First-principles data

Crystal, Space group, System, experimental value, Functional, Remark, Atomic volume [Å^3/atom]
Ni2CoMn, #47, -1.5% biaxial strain parallel to (001), -, DFT (PBEsol), -, 10.4
In2Se (indium(I) selenide), #58, at 4 GPa, -, DFT (PBEsol), -, 24.9
HgCd2Pb2Se5, #8, -, -, DFT (PBEsol), -, 31.5
fct PtCo, -, +1.5% biaxial strain parallel to (001), unstrained PtCo (P4/mmm): volume 13.34 Å³/atom (diffraction), OFR2, -, 13.2
C30H12O4, #2, at 6 GPa, "C30H12O4 (P-1) at ambient pressure: volume 9.64 Å³/atom (100 K, diffraction)", rVV10, -, 7.9
BiAuCa, #194, at 4 GPa, BiAuCa (F-43m) at ambient pressure: volume 26.80 Å³/atom (diffraction), DFT (PBEsol), -, 24.3
Ga4AlP5, I-4m2, at 3 GPa, -, GFN1-xTB (tight binding), -, 21.4
FeAuFBr3, #1, -, -, rev-vdW-DF2, -, 27.3
MoAl, #166, -, -, hybrid DFT (HSE06), -, 15.3
Al2CdMn, #139, -, -, hybrid DFT (HSE06), not the ground state; doubtful, 18.0
Ge2Bi2S5, P-3m1, +2.4% biaxial strain in the (0001) plane, -, r²SCAN+rVV10, -, 23.8
Cr7V, #139, -, -, DFT (PBEsol), -, 11.3
Bi2Ni2YCe, #115, -, -, DFT (PBEsol), -, 22.4
Kr (krypton), #194, -, -, SevenNet-0+D3(BJ) (machine-learned potential), -, 51.9
Ir2SrSi2, #139, -1.5% uniaxial deformation along [100], -, DFT (r2SCAN), -, 17.8
Pt3Ru, #129, at 2.5 GPa, -, DFT (PBEsol), -, 14.5
AuAgPt6, #123, +1.5% biaxial strain parallel to (001), -, r²SCAN-L, -, 16.3
InCs2Br4Cl, #107, -, -, DFT (r2SCAN), -, 40.7
Fe2AsO, #74, -, -, DFT (PBEsol), -, 14.5
MoIr3, I4/mmm, -, MoIr3 (P63/mmc): volume 14.29 Å³/atom (diffraction), SevenNet-0 (machine-learned potential), -, 14.8
Pd2CuSn4, R-3m, +3% biaxial strain in the (11-20) plane, -, DFT (PBEsol), -, 20.8
YSc2Pd3, P4/mmm, +0.8% biaxial strain in the (001) plane, -, PET-MAD-S 1.6 (machine-learned potential), -, 19.2
Ga3AlP4, Cm, -, -, DFT (PBEsol), -, 20.2
NiPt5Fe6, #71, +2% biaxial strain parallel to (100), -, SevenNet-0 (machine-learned potential), -, 13.6